Crystal; Symmetry; Case; Method; Remark; Result; experiment
GaAl2P3; P3m1; (11-20)-plane biaxial strain: -1.5%, cell clamped out of plane; DFT (PBEsol); -; theoretical band gap 1.3 eV; -
lithium niobate; C2/m; -; PET-OMat-S (machine-learned potential); -; volume 13 Å³ per atom; LiNbO3 (R3c): volume = 10.62 Å³/atom (293 K, diffraction)
Al6N5P; P-6m2; -; HSE06@PBE; -; theoretical band gap 2.2 eV; -
Sc2MnS4Cl2; I4/mmm; shear strain of +2.25% between the [110] and [001] directions; DFT (LDA); -; theoretical band gap 0.0 eV; -
BaNiCu9P4; C2/m; -; DFT (PBE); -; "lattice constant a 23.54 Å; lattice constant b 3.843 Å; lattice constant c 9.568 Å; β of the conventional cell 95.00 °"; -
ErCo3B2; P6/mmm; -; DFT (PBEsol); -; "density of states within about 0.2 eV of the Fermi level 1.530 states/eV per atom; spin polarisation near the Fermi level -64.81 %; largest spin moment on one atom 2.630 μB"; -
L10 AuCu; P4/mmm; -; EAM (force field); doubtful: it relaxed to a cell whose proportions differ from the given one's by over 8%; lowest optical phonon at the zone centre (negative if imaginary) 138.6 cm⁻¹; -
wurtzite CdSe; P63mc; -; DFT (r2SCAN); -; volume 29 Å³ per atom; volume = 28.05 Å³/atom (diffraction)
ilmenite-type MnSnO3; R-3; +1.5% biaxial strain in the (0001) plane; DFT (PBE); -; volume 13 Å³ per atom; unstrained MnSnO3 (R-3): volume = 12.02 Å³/atom (diffraction)
trigonal K3NaCr2O8; -; +2% uniaxial strain parallel to [0001]; DFT (PBEsol); -; "lowest optical phonon at the zone centre (negative if imaginary) 17.77 cm⁻¹; mean electronic relative permittivity 2.832; long-wavelength refractive index (mean over directions) 1.683; birefringence (extraordinary less ordinary index) 0.006"; unstrained K3NaCr2O8 (P-3m1): refractive index = 1.728 (at 589 nm, middle principal value)
Ru4SiPd; P-6m2; on the lattice of Ru4SiGe; DFT (PBE); -; net moment 0.2 μB per atom; -
GaAlO3; R-3c; -; PET-OMat-S (machine-learned potential); -; volume 10 Å³ per atom; -